With r2SCAN meta-GGA, we obtain for TcMgO3 in #148 a ρ of 5.29 g/cm^3, an E_compound − E_competing phases of 10 meV per atom and a cohesive energy of 5.48 eV per atom. With r2SCAN meta-GGA, we obtain for rhombohedral lanthanum gallium oxide an electronic part of the relative permittivity at the r²SCAN level of 4.65. With HSE06 hybrid DFT, we obtain for YKS2 in #166 a calculated minimum direct energy gap of 4.11 eV and a ρ of 3.08 g/cm^3. Calculations on Na3VO4·3H2O in #146 with r2SCAN meta-GGA yield a volume of 9 Å3/atom. With r2SCAN meta-GGA, we obtain for GdHf3H8 in Pm-3m a formation energy per atom of -0.6 eV per atom. Calculations on CuSrNaC4 in #160 with r2SCAN meta-GGA yield an electronic part of the relative permittivity at the r²SCAN level of 3.42. With r2SCAN+D3, we obtain for HfTeSe in #156 a ρ of 7.60 g/cm^3 and an E_compound − E_competing phases of 8 meV per atom. Calculations on ordered Mg0.75Zn0.25S in #65 with r2SCANh yield a magnetic moment of 0.0 μ_B/atom. With r2SCAN, fully quasi-harmonic, we obtain for ferruccite (NaBF4) in Cmcm an orientationally averaged coefficient of linear thermal expansion αL at 300 K from fully quasiharmonic r²SCAN calculations of 84.9 10⁻⁶/K. When it is measured, the linear thermal expansion coefficient is 84.3 10⁻⁶/K (293 to 513 K, synchrotron powder XRD). With DFT (PBE), we obtain for PdTb2Si3 in #69 a ρ of 7.15 g/cm^3, an E_compound − E_competing phases of -76 meV per atom and a DOS at EF of 0.46 per eV per atom. With r2SCAN meta-GGA, we obtain for rock-salt strontium monoselenide a calculated band gap Eg of 2.7 eV. In experiments on it, the band gap is 3.81 eV (NaCl type, single crystal, 2 K, indirect, X conduction band to Γ valence band). Calculations on delafossite RhCuO2 in #166 (temperature: 300, doping: 21) with a constant relaxation time in r2SCAN yield a Seebeck coefficient at 300 K and an electron concentration of 10²¹ cm⁻³ in the constant relaxation time approximation of -61 uV/K and a S (p-type, 10²¹ cm⁻³, 300 K, constant τ) of 148 uV/K.